Simulation summary

formula  space group  case  measured  functional  remark  cell volume per atom [Å^3/atom]
NbRuIrCu  Pmmm  -  -  DFT (PBEsol)  -  13.9
C₅H₄N₂O₃S₂  P-1  at 4 GPa  C5H4N2O3S2 (P-1) at ambient pressure: volume 11.38 Å³/atom (293 K, diffraction)  MACE-MPA-0+D3(BJ) (machine-learned potential)  doubtful: it relaxed to a cell whose proportions differ from the given one's by over 8%  10.0
Ba₂Nb₅O₉  P4/mmm  -  volume 13.29 Å³/atom (diffraction)  r2SCAN+D3(BJ)+SOC  -  13.2
In2AsSb  P1  -  -  DFT (PBEsol)  -  31.1
Bi₃Se₂S₂  C2/m  -  -  DFT (r2SCAN)  -  30.1
CeNF  R-3m  -  -  DFT (r2SCAN)  -  14.4
Sc4CoRu3C8  I-42m  -  -  PET-OMAD-S (machine-learned potential)  -  11.1
BaPbHfNbO₆  P4₂/mmc  -  -  MACE-MPA-0 (machine-learned potential)  -  14.4